DFT results

Task: estimate the DFT (r2SCAN) result for Sr<sub>2</sub>AmTaO<sub>6</sub> [P2<sub>1</sub>/c, #14].
Answer: computed bandgap energy 0.51 eV

Task: estimate the hybrid DFT (HSE06) result for Eu<sub>2</sub>Y<sub>3</sub>S<sub>6</sub> [C2/m, #12].
Answer: computed bandgap energy 0.00 eV

Task: estimate the GW (G0W0 from r2SCAN) result for Ga<sub>7</sub>AlAs<sub>8</sub> [F-43m, #216].
Answer: computed bandgap energy 1.55 eV

Task: estimate the hybrid DFT (HSE06) result for YOF [Pnma, #62].
Answer: computed bandgap energy 7.20 eV
Experimentally, YOF (R-3m) has a band gap of 7.2 eV (powder).

Q: What does hybrid DFT (HSE06) give for CsTlNiBr<sub>4</sub> [P2<sub>1</sub>/m, #11]?
A: The computed bandgap energy is 2.91 eV.

Q: What does hybrid DFT (HSE06) give for Ba<sub>4</sub>LaBi<sub>3</sub>O<sub>12</sub> [Im-3m, #229]?
A: The computed bandgap energy is 0.00 eV.

Q: What does hybrid DFT (HSE06) give for CaNb<sub>2</sub>O<sub>6</sub> [Pbam, #55]?
A: The computed bandgap energy is 4.16 eV.

Q: What does r2SCAN+rVV10 give for Tl2SrInI6 [R3]?
A: The computed bandgap energy is 0.31 eV.